Computed values

crystal  space group  case  expt.  theory  remark  result
HfTaIr2  #6  -  -  r2SCAN+SOC  -  density of states within about 0.2 eV of the Fermi level 0.551 states/eV per atom; mean Fermi velocity 3.941 10⁵ m/s
GeRu2O6  P-31m  -  -  GAM  -  formation energy -0.78 eV per atom
Hg4ZnSe2Te3  #160  under biaxial strain of -2% in the (11-20) plane  -  Stillinger-Weber (force field)  -  lowest optical phonon at the zone centre (negative if imaginary) 23.63 cm⁻¹
Sr2CuPdCl8  #69  -  -  r2SCAN meta-GGA  not the ground state; doubtful: two programs disagree under PBEsol  magnetic moment 0.08 μB per atom
TeO2  Pmc21  -  TeO2 (P43212): highest zone-centre phonon 786 cm⁻¹ (single crystal, 85 K, Raman scattering)  rVV10  without LO-TO splitting  highest zone-center phonon 742 cm⁻¹
HfNiSi  #139  -  -  TM  -  density of states within about 0.2 eV of the Fermi level 0.635 states/eV per atom
SnHg4Se2Te3  #160  -  -  DFT (PBEsol)  -  density of states within about 0.2 eV of the Fermi level 0.337 states/eV per atom
PbSnSe2  #160  -  -  DFT (PBEsol)  -  volume 27.9 Å³ per atom
SrAg2Te2  #139  -  -  HSE03  -  calculated band gap 1.10 eV
spinel Ni2GeO4  -  at 4 GPa  -  HSE06 hybrid DFT  -  calculated band gap 3.87 eV
FrAlS2  C2/c  -  -  DD-PBE0  -  calculated band gap 5.27 eV
Li3TaS3Te  #160  -  -  SevenNet-0 (machine-learned potential)  without LO-TO splitting  highest zone-center phonon 426 cm⁻¹
LiCuAl2Se4  #82  -  -  DFT (PBEsol)  -  formation energy -0.82 eV per atom
BiAlTe3  #11  -  -  PBE0-1/3  doubtful: the k-mesh, or the interpolation on it, may be too coarse  calculated band gap 1.42 eV
InSiS3  #12  -  -  rVV10  -  electron effective mass 0.52 electron masses
ZrRhPdAg  #47  -  -  DFT (PBEsol)  without LO-TO splitting  highest zone-center phonon 214 cm⁻¹
La2Zn2GeIn  #38  -  -  HSE12s  -  volume 24.8 Å³ per atom
La3As2Se  C2/m  -  -  r2SCAN meta-GGA  -  density of states within about 0.4 eV of the Fermi level 0.345 states/eV per atom
ZrTiSi2  #11  -  -  DFT (PBEsol)  -  transverse speed of sound in a polycrystal 4.416 km/s; elastic Debye temperature 578.3 K
ZrVAg  P4/nmm  at 2.5 GPa  -  SevenNet-0 (machine-learned potential)  -  volume 18.0 Å³ per atom
TiPdAl  P63/mmc  +1% biaxial strain in the (0001) plane  -  PET-OMAD-S (machine-learned potential)  -  volume 15.1 Å³ per atom
TiAl2  P63/mmc  -  -  r2SCAN meta-GGA  doubtful  resistivity from phonons at 300 K (in the basal plane) 34.55 μΩ cm; resistivity from phonons at 300 K (along c) 21.79 μΩ cm; electron-phonon coupling constant λ 0.122; electrons' mean free path at 300 K 15.53 nm
Ti3AuN  #221  under biaxial strain of +3% in the (001) plane  -  MS1  -  volume 14.5 Å³ per atom
CdN6  #5  -2.4% [100] uniaxial strain  -  r2SCAN meta-GGA  -  lowest optical phonon at the zone centre (negative if imaginary) 52.17 cm⁻¹; mean electronic relative permittivity 3.376; long-wavelength refractive index (mean over directions) 1.837
Al4P3As  P-4m2  -1% biaxial strain in the (001) plane  -  MACE-MPA-0 (machine-learned potential)  -  lowest optical phonon at the zone centre (negative if imaginary) 103.3 cm⁻¹
Al3PAsSb  #156  -  -  r2SCAN meta-GGA  -  formation energy -0.48 eV per atom
ScBiSbInO6  #146  at 2 GPa  -  evGW@r2SCAN  -  calculated smallest direct gap 4.823 eV
Sc2Ru2Al  #71  -  -  MACE-MPA-0 (machine-learned potential)  -  formation energy -0.54 eV per atom
InAsO4  #63  -  -  DFT-LDA  without LO-TO splitting  highest zone-center phonon 901 cm⁻¹
Mg3BN3  P63/mmc  +1.5% biaxial strain in the (0001) plane, other dimensions held  -  r2SCANh  -  calculated band gap 2.38 eV
SrCdZn2Sn  #44  -  -  PET-MAD-S 1.6 (machine-learned potential)  without LO-TO splitting  highest zone-center phonon 188 cm⁻¹
AlN  #136  +3% [110] uniaxial strain  unstrained AlN (P63mc): volume 10.43 Å³/atom (diffraction)  r2SCAN meta-GGA  -  volume 11.0 Å³ per atom